DFT results

We ran GGA-PBE on W2MoSi6 (C2/m) (+2.4% uniaxial strain along [001], other dimensions held) and found that its strain energy is 9.401 meV per atom and its uniaxial stress (+ tensile, − compressive) is 9.124 GPa. We ran GGA-PBEsol on ordered HgSe0.5Te0.5 (#156) ([11-20] axis strained uniaxially by +1.2%) and found that its lattice parameter a is 4.469 angstrom, its c is 7.319 angstrom, its theoretical density is 7.901 g/cm^3, its avg. NN distance r_NN is 2.702 angstrom, its smallest first-neighbour distance of tellurium is 2.793 angstrom and its maximum distance from Te to its first-shell neighbors is 2.833 angstrom. We ran MACE-MPA-0+D3(BJ) (machine-learned potential) on tetragonal perovskite NaTaO3 and found that its V/N is 12.0 A^3/atom. In experiments on NaTaO3 (Pnma), the volume is 11.74 Å³/atom (diffraction). When ordered In0.25Sc0.5Al0.25N (#156) is calculated with GGA-PBEsol, the calculated E_gap is 1.86 eV. When vacancy-ordered double perovskite Rb2ZrCl6 (Fm-3m) is calculated with BLYP, the bulk modulus K is 11 GPa. We ran r²SCAN on In4Ga3P3Sb4 (#8) (under 1.5 GPa) and found that its lattice parameter a is 18.66 angstrom, its lattice constant b is 4.273 angstrom, its c is 10.43 angstrom, its theoretical density is 5.392 g/cm^3, its avg. NN distance r_NN is 2.526 angstrom and its avg. NN distance at the P site (4 neighbors) is 2.521 angstrom. When rocksalt MgSe (#225) is calculated with vdW-DF-cx, the bulk modulus K is 65 GPa. As measured, it has a bulk modulus of 62.8 GPa (powder, energy-dispersive X-ray diffraction under pressure). We ran GGA-PBE on Hf3CN2 (#164) ([0001] axis strained uniaxially by +1%) and found that its density of states N(E) averaged over approximately E_F ± 0.2 eV is 0.260 states/eV per atom. We ran PET-OMat-S (machine-learned potential) on LaSi2 (#213) (remark: without LO-TO splitting) and found that its maximum zone-center phonon frequency (no LO-TO splitting) is 408 cm^-1. When a 2D form of Bi2SeTe2 (+1% in-plane uniaxial strain perpendicular to the shortest lattice vector) is calculated with r²SCAN, the calculated E_gap is 1.27 eV. We ran LDA on AuBr (#225) and found that its elastic modulus C44 is 3.69 GPa, its Poisson's ratio (Hill) is 0.476, its aggregate compressional wave velocity V_P is 2.813 km/s, its speed of sound (shear waves, polycrystal) is 0.598 km/s and its Debye temperature Θ_D from the average sound velocity is 73.09 K. We ran AM05 on NaLaTi2O6 (#38) (+1.8% shear deformation between [010] and [001]) and found that its electron band mass is 0.81 m₀. When Li7TaO6 (#146) is calculated with LDA, the directionally averaged hole effective mass (harmonic mean) is 1.125 m₀. We ran MACE-MPA-0 (machine-learned potential) on ordered MgSe0.75S0.25 (#221) and found that its VRH shear modulus G is 43.66 GPa, its modulus of elasticity (Hill average) is 106.5 GPa, its elastic modulus C11 is 118.7 GPa, its elastic modulus C12 is 35.51 GPa, its elastic modulus C44 is 45.11 GPa and its Poisson's ratio (Hill) is 0.219. When B2 W0.5Mo0.5 (#221) is calculated with GGA-PBE, the V/N is 16.0 A^3/atom. When TaNbO5 (#11) ([010] axis strained uniaxially by +1.2%) is calculated with PET-OMat-S (machine-learned potential), the V/N is 14.4 A^3/atom. When VMoTe4 (P-6m2) is calculated with GGA-PBEsol, the magnetic moment is 0.15 μB per atom. When TiHf2VO8 (#3) (in the unit cell of TiHf2NbO8) is calculated with SCAN, the calculated E_gap is 0.51 eV. We ran GGA-PBEsol on Fe5CuSe6 (#148) (biaxially strained by +1% in the (0001) plane) and found that its magnetic moment is 0.93 μB per atom. We ran GGA-PBE on CdMg2Bi2 (#164) and found that its density of states N(E) averaged over approximately E_F ± 0.2 eV is 0.285 states/eV per atom. When Sr2SbPO6 (#225) is calculated with GGA-PBE, the V/N is 12.7 A^3/atom. When a 2D form of MoS2 (+0.8% equibiaxial in-plane strain) is calculated with SevenNet-l3i5 (machine-learned potential) (remark: without LO-TO splitting), the maximum zone-center phonon frequency (no LO-TO splitting) is 463 cm^-1. When TiNbO4 (#65) is calculated with GGA-PBE, the density of states at the Fermi level is 0.639 states/eV per atom. We ran GGA-PBE on GeVCSn (Pmm2) (on the lattice of GeSiCSn) and found that its density of states N(E) averaged over approximately E_F ± 0.2 eV is 0.608 states/eV per atom and its mean Fermi velocity ⟨v_F⟩ is 3.862 10⁵ m/s.